Calculated properties

compound; symmetry; case; functional; calculated smallest direct gap [eV]; expt.
Al1 As2 B1; No. 25; ε_biax = -3% in the (001) plane; DD-RSH-CAM; 0.880; -
rutile SnO2; P42/mnm; -1.2% uniaxial strain along [100]; HSE; 2.890; SnO2 (P42/mnm): band gap = 3.7 eV (n-type)
lithium calcium phosphide (LiCaP); No. 187; -; mTASK; 2.870; -
ordered PbSe₀.₅Te₀.₅; No. 25; -; HISS; 0.922; PbSe0.5Te0.5 (alloy, Fm-3m): band gap = 0.3 eV (300 K, optical gap)
orthorhombic strontium zirconium oxide; No. 62; under biaxial strain of +2% in the (001) plane, other dimensions fixed; HSE; 5.183; -
barium yttrium oxide (Ba₃Y₄O₉); No. 148; in the Ba₃In₄O₉ lattice; HSE; 5.434; unstrained Ba3Y4O9 (R3): band gap = 5.59 eV (powder, diffuse reflectance)
sphalerite (zinc(II) sulfide); -; ε_biax = +2% in the (110) plane; DD-PBE0; 3.129; unstrained ZnS (β, zincblende, F-43m): band gap = 3.84 eV
calcium strontium germanide (CaSrGe); No. 216; -; HSEsol; 0.886; -
Au2 S3 Si1; No. 9; -; evGW0@r2SCAN; 3.275; -
InAl2N3; Imm2; -; r²SCAN; 2.278; -
Br2 Cs3 N6 Rb1; No. 75; -; GGA-PBEsol; 4.083; -
RbAu2PSe4; I222; at 1.5 GPa; GGA-PBEsol; 0.404; -
MgCO3; P321; -1% uniaxial strain along [0001]; B1WC; 6.883; -
sodium lanthanum hafnium oxide (NaLaHfO₄); No. 129; in the NaLaTiO₄ lattice; HSE; 4.809; -
Cl1 I2 Li3; No. 44; under biaxial strain of +1.5% in the (001) plane, other dimensions fixed; HSE12s; 5.232; -
Ga5C3N; P63mc; on the lattice of Al5C3N; GW (G₀W₀@HSE06); 1.899; -
Ag2 Cd1 Se3 Si1 Te1; No. 8; ε_biax = -1.5% in the (100) plane; MS2; 0.640; -
zinc scandium gallium oxide (Zn₂ScGa₃O₈); No. 166; -; M06-SX; 4.860; -
MgCdGa4O8; F-43m; on the lattice of MgCdIn4O8; HSE; 2.733; -
laurite (ruthenium disulphide); -; P = 3 GPa; PBE0; 2.942; RuS2 (Pa-3) at ambient pressure: smallest direct gap = 1.85 eV
ordered ZnS₀.₂Te₀.₈; No. 160; -; GGA-PBEsol; 0.503; -
Cl2 Li1 O4 Sb3; No. 38; -; PBEsol+D3; 2.301; -
As1 Cd4 P2 Rb1; No. 123; in the RbMg₄P₂As lattice; AM05; 0.297; -
copper bismuth hafnium sulfide (CuBiHfS₄); No. 74; -; DSH; 1.439; -